Simulation summary

r2SCAN+D4 gives BiSbTe3 [R3m] a calculated largest spacing between adjacent energy levels near the Fermi level of 0.264 eV and a calculated gap between the highest occupied and lowest unoccupied levels of 0.264 eV.

DFT (r2SCAN) gives YLa5O9 [Cm] a calculated largest spacing between adjacent energy levels near the Fermi level of 4.240 eV and a calculated gap between the highest occupied and lowest unoccupied levels of 4.240 eV.

DFT (PBEsol) predicts that an As_Se center in CuCNSe [R3m] (sublattice concentration 1/8) has a calculated largest spacing between adjacent energy levels near the Fermi level of 1.581 eV and a calculated gap between the highest occupied and lowest unoccupied levels of 0.000 eV.

In the lab, unstrained CdS (P63mc) shows a band gap of 2.58 eV (at 1.3 K). hybrid DFT (HSE06) predicts that hexagonal CdS (with -1.6% equibiaxial strain applied parallel to (0001)) has a calculated largest spacing between adjacent energy levels near the Fermi level of 2.183 eV and a calculated gap between the highest occupied and lowest unoccupied levels of 2.183 eV.

Experiment gives TiBaO3 (P4mm) a band gap of 3.2 eV (undoped). SCAN predicts that a Nb_Ti center in TiBaO3 [Pmm2] (-3% (100) epitaxial strain, dopant fraction 1/8) has a calculated largest spacing between adjacent energy levels near the Fermi level of 2.199 eV and a calculated gap between the highest occupied and lowest unoccupied levels of 0.000 eV.

DFT-LDA predicts that a Cl_O center (2-fold site) in WZnO4 [P2/c] (sublattice concentration 1/16) has a calculated largest spacing between adjacent energy levels near the Fermi level of 2.662 eV and a calculated gap between the highest occupied and lowest unoccupied levels of 0.229 eV.

HSEsol gives AlIn2PAs2 [Cm] a calculated largest spacing between adjacent energy levels near the Fermi level of 1.421 eV and a calculated gap between the highest occupied and lowest unoccupied levels of 1.421 eV.

DFT (r2SCAN) predicts that an Al_Si center (site 4 of 7) in GeSi7 [Cm] (dopant: Al, 3.57%) has a calculated largest spacing between adjacent energy levels near the Fermi level of 0.684 eV and a calculated gap between the highest occupied and lowest unoccupied levels of 0.000 eV.

r2SCAN+D3(BJ) predicts that GeSiC2 [P3m1] has a calculated largest spacing between adjacent energy levels near the Fermi level of 1.567 eV and a calculated gap between the highest occupied and lowest unoccupied levels of 1.567 eV.

Measurements on WS2 (layered van der Waals crystal, P63/mmc) find a band gap of 1.4 eV (300 K, ionic liquid-gated ambipolar transistor transfer curves). hybrid DFT (HSE06) gives a Ga_W center in 2H-WS2 [P6_3/mmc] (+4.5% (0001) epitaxial strain, dopant fraction 1/8) (remark: doubtful) a calculated largest spacing between adjacent energy levels near the Fermi level of 0.212 eV, a net spin magnetic moment per cell of 0.500 Bohr magnetons and a largest atomic spin magnetic moment of 0.128 Bohr magnetons.

rev-vdW-DF2 predicts that a Br_Se center (next to 3 W) in Mo3WSe2Te6 [P3m1] (sublattice concentration 1/6) has a calculated largest spacing between adjacent energy levels near the Fermi level of 0.530 eV and a calculated gap between the highest occupied and lowest unoccupied levels of 0.000 eV.

Experimentally, SiC (F-43m) has a band gap of 2.4 eV (3C, 300 K). PBE0 predicts that 3C-SiC has a calculated largest spacing between adjacent energy levels near the Fermi level of 2.996 eV and a calculated gap between the highest occupied and lowest unoccupied levels of 2.996 eV.

When KCl (Fm-3m) is measured, the band gap is 8.7 eV. HSE06@PBE predicts that B1 KCl has a calculated largest spacing between adjacent energy levels near the Fermi level of 6.335 eV and a calculated gap between the highest occupied and lowest unoccupied levels of 6.335 eV.

In the lab, undoped WMoS4 (alloy, P63/mmc) shows a band gap of 1.4 eV (photoluminescence at ambient conditions). r2SCAN+rVV10 gives a W_Mo[0] center in WMoS4 [P-6m2] (calculated in a cell of 24 atoms) a calculated largest spacing between adjacent energy levels near the Fermi level of 0.899 eV and a calculated gap between the highest occupied and lowest unoccupied levels of 0.899 eV.

HSE06@PBE gives a V_S[0] center in Rb4STe [R-3m] (calculated in a cell of 24 atoms) a calculated largest spacing between adjacent energy levels near the Fermi level of 1.421 eV and a calculated gap between the highest occupied and lowest unoccupied levels of 1.057 eV.

rev-vdW-DF2 predicts that a Sb_Te center (next to 3 W) in MoWTe4 [P-6m2] (sublattice concentration 1/16) has a calculated largest spacing between adjacent energy levels near the Fermi level of 0.372 eV and a calculated gap between the highest occupied and lowest unoccupied levels of 0.000 eV.

HSEsol gives LiBeAs [P4/nmm] a calculated largest spacing between adjacent energy levels near the Fermi level of 1.642 eV and a calculated gap between the highest occupied and lowest unoccupied levels of 1.642 eV.

hybrid DFT (HSE06) predicts that H2Cd2O2BrCl [P3m1] has a calculated largest spacing between adjacent energy levels near the Fermi level of 2.982 eV and a calculated gap between the highest occupied and lowest unoccupied levels of 2.982 eV.

DFT-LDA predicts that a Sn_P center (next to 1 Al and 3 Ga) in AlGa2P2As [P3m1] (dopant: Sn, 12.5%) has a calculated largest spacing between adjacent energy levels near the Fermi level of 0.429 eV and a calculated gap between the highest occupied and lowest unoccupied levels of 0.000 eV.

PBE0@PBE gives a neutral Ar interstitial in In3AlN4 [Pm] (32-atom cell) a calculated largest spacing between adjacent energy levels near the Fermi level of 1.921 eV and a calculated gap between the highest occupied and lowest unoccupied levels of 1.921 eV.

DFT (PBEsol) gives a V_Zn[0] center (site 5 of 5) in Zn5Mg3S8 [Pm] (calculated in a cell of 32 atoms) (remark: doubtful: the moment doesn't fit the electron count, so bands are partly filled on this k-mesh) a calculated largest spacing between adjacent energy levels near the Fermi level of 2.189 eV and a calculated gap between the highest occupied and lowest unoccupied levels of 0.000 eV.

HSE06@PBE gives a V_Zr[0] center in ZrHfO4 [P-4m2] (calculated in a cell of 24 atoms) a calculated largest spacing between adjacent energy levels near the Fermi level of 3.218 eV, a calculated gap between the highest occupied and lowest unoccupied levels of 1.541 eV, a net spin magnetic moment per cell of 4 Bohr magnetons and a largest atomic spin magnetic moment of 0.407 Bohr magnetons.

B3LYP gives a Sc_In[0] center in Ga2InSc3N6 [P3m1] (calculated in a cell of 48 atoms) a calculated largest spacing between adjacent energy levels near the Fermi level of 2.624 eV and a calculated gap between the highest occupied and lowest unoccupied levels of 2.624 eV.

hybrid DFT (HSE06) predicts that As substituting for S in Mg2SSe [R-3m] (1 in 8) has a calculated largest spacing between adjacent energy levels near the Fermi level of 2.243 eV, a calculated gap between the highest occupied and lowest unoccupied levels of 0.000 eV, a net spin magnetic moment per cell of 1 Bohr magnetons and a largest atomic spin magnetic moment of 0.302 Bohr magnetons.

DFT (PBE) gives a V_N[0] center (next to 1 Al and 3 In) in Al2GaIn3N6 [P3m1] (calculated in a cell of 36 atoms) a calculated largest spacing between adjacent energy levels near the Fermi level of 0.606 eV and a calculated gap between the highest occupied and lowest unoccupied levels of 0.000 eV.

HSE06+D3(BJ) predicts that a neutral Te vacancy in Zn3TeO6 [R3] (40-atom cell) (remark: doubtful) has a calculated largest spacing between adjacent energy levels near the Fermi level of 1.252 eV.

Experimentally, undoped HfO2 (monoclinic, P21/c) has a band gap of 6.0 eV (approximate). HSE06@PBE gives a V_O[0] center in HfO2 [P4_2/nmc] (biaxially strained by +1% in the (001) plane, cell of 24 atoms) a calculated largest spacing between adjacent energy levels near the Fermi level of 3.487 eV and a calculated gap between the highest occupied and lowest unoccupied levels of 2.250 eV.

PBE+D3(BJ) predicts that an In_i[0] center in Ga3InTe2Se2 [P3m1] (calculated in a cell of 32 atoms) has a calculated largest spacing between adjacent energy levels near the Fermi level of 0.374 eV and a calculated gap between the highest occupied and lowest unoccupied levels of 0.000 eV.

GFN1-xTB (tight binding) gives W3MoS6Se2 [P3m1] a calculated largest spacing between adjacent energy levels near the Fermi level of 0.699 eV and a calculated gap between the highest occupied and lowest unoccupied levels of 0.699 eV.

hybrid DFT (HSE06) gives GeSi3O8 [Immm] a calculated largest spacing between adjacent energy levels near the Fermi level of 6.071 eV and a calculated gap between the highest occupied and lowest unoccupied levels of 6.071 eV.

DFT (PBE) gives a V_Se[0] center in Cd3S2Se [P31m] (calculated in a cell of 36 atoms) a calculated largest spacing between adjacent energy levels near the Fermi level of 1.537 eV and a calculated gap between the highest occupied and lowest unoccupied levels of 1.537 eV.

When Ga4As3P (alloy, F-43m) is measured, the band gap is 1.72 eV (film, photoluminescence). HSE06@PBE predicts that a P_As[0] center (site 3 of 3) in Ga4As3P [Cm] (calculated in a cell of 32 atoms) has a calculated largest spacing between adjacent energy levels near the Fermi level of 1.546 eV and a calculated gap between the highest occupied and lowest unoccupied levels of 1.546 eV.